Simulation summary

Within HSE06, trigonal KCdBiBr6 (space group P312, no. 149) is found to have a calculated E_gap of 4.4 eV.

Nb3Sn2 (space group P4/mbm) was studied in PBEsol, where its formation energy equals 0.0 eV atom⁻¹.

In experiments on NpS (Fm-3m), the ordered moment is 0.9 μB (for Np). NpS (space group Fm-3m) was studied in OFR2, where its density of states within about 0.2 eV of the Fermi energy equals 1.902 states/eV per atom, its average band velocity magnitude at E_F equals 1.541 10⁵ m/s, its degree of spin polarisation around E_F equals 63.43 % and its largest atomic spin magnetic moment equals 3.599 μ_B.

monoclinic SrPt4As6 (space group C2/c, no. 15) was studied in r2SCAN (remark: doubtful), where its calculated smallest direct gap equals 0.334 eV.